Computed values

formula & symmetry & method & energy of formation [eV/atom] & measured \\
\hline
Li5 N1 & Immm & r²SCAN & -0.2 & - \\
Au2 O5 Ru1 & P2$_{1}$/c & r²SCAN & -0.5 & - \\
C20 F17 In11 & P1 & r²SCAN+rVV10 & -1.3 & - \\
L12 triiron aluminide & - & revTPSS & -0.2 & Fe3Al (Fm-3m): formation enthalpy = -78 kJ/mol (assessed experimental data) \\
La4 N7 Ni1 Ti2 & P4$_{2}$/mmc & r²SCAN & -1.5 & - \\
Ba1 K1 N12 Sr4 Ti4 V2 & P4mm & r²SCAN & -1.4 & - \\
Au1 Nb1 Sb1 Te4 & P3 & r²SCAN+rVV10 & -0.2 & - \\
cubic antiperovskite Ba$_{3}$SnO & - & r²SCAN+rVV10 & -1.7 & - \\
Na1 O6 Ru1 Sr1 Tc1 & R3 & r²SCAN & -1.9 & - \\
Al2 Hf1 Se5 & R3m & r²SCAN+rVV10 & -1.2 & - \\
Nb2 S5 & Cm & r²SCAN+rVV10 & -1.0 & - \\
Cr2 Nb1 O6 & P$\bar{4}$2$_{1}$m & r²SCAN+U & -2.5 & - \\